Simulation summary

V in Im-3m by revPBE => bulk modulus 174 GPa [expt.: bulk modulus = 162 GPa]
orthorhombic strontium zirconium oxide in No. 62, ε = -3% along [010], all other strain components zero by r2SCAN => mean distance to the nearest neighbour 2.157 Å, shortest distance from Sr to its first shell of neighbours 2.474 Å, longest distance from Sr to its first shell of neighbours 2.897 Å
wurtzite InN in P63mc by PBE+D3(BJ) => volume 16.0 Å³ per atom [expt.: volume = 15.39 Å³/atom (diffraction)]
bismuth antimonate in No. 65, (001)-plane biaxial strain: -1.6% by HSE06@PBE => calculated band gap 1.79 eV
KLaRu₂S₆ in No. 123 by vdW-DF-cx => calculated band gap 0.00 eV
wurtzite BP in P63mc by PET-MAD-S 1.6 (machine-learned potential) => elastic constant C44 133.6 GPa, Poisson's ratio (Hill average) 0.142, Vickers hardness (empirical estimate) 23.90 GPa, longitudinal speed of sound in a polycrystal 11.32 km/s, transverse speed of sound in a polycrystal 7.311 km/s, elastic Debye temperature 1052 K [expt.: BP (F-43m): Poisson's ratio = 0.19, Debye temperature = 985 K; BP (sphalerite (L.T.), F-43m): microindentation hardness = 37 GPa]
OsFe₃B₄ in No. 6 by PET-OMat-S (machine-learned potential) => volume 8.6 Å³ per atom
Nb₇Mn₆B₂C₆ in No. 175 by PBE => net moment 0.00 μB per atom
NaCr₂Pd₃ in No. 74 by PBE => lattice constant a 8.439 Å, lattice constant b 9.430 Å, lattice constant c 5.484 Å
ordered Na₀.₅Li₀.₅SbSe₂ in No. 25, +1% uniaxial strain parallel to [001] by r2SCAN => lattice constant a 4.070 Å, lattice constant b 5.694 Å, lattice constant c 8.619 Å, density 4.899 g/cm³, mean distance to the nearest neighbour 2.761 Å, shortest distance from Li to its first shell of neighbours 2.666 Å
Ni2NCl in P-4m2 by MACE-MPA-0 (machine-learned potential) (remark: without LO-TO splitting) => top optical phonon 413 cm⁻¹
SnSe2, sheet, -1.2% biaxial strain in its plane by LDA => electron affinity 5.35 eV
InGaAlAs₃ in No. 156 by PET-MAD-S 1.6 (machine-learned potential) => elastic constant C44 28.31 GPa
SnGeTe2 in Pm, +2% biaxial strain in the (001) plane by PET-OMat-S (machine-learned potential) => energy relative to the unstrained cell 6.098 meV/atom, mean in-plane stress, positive in tension 1.442 GPa
SnMoS₄ in No. 187 by r²SCAN+rVV10 => energy of formation -0.57 eV per atom
beta-cuprous mercuric iodide in No. 121, (100)-plane biaxial strain: +1.2% by GFN1-xTB (tight binding) => mean electron mass 0.24 electron masses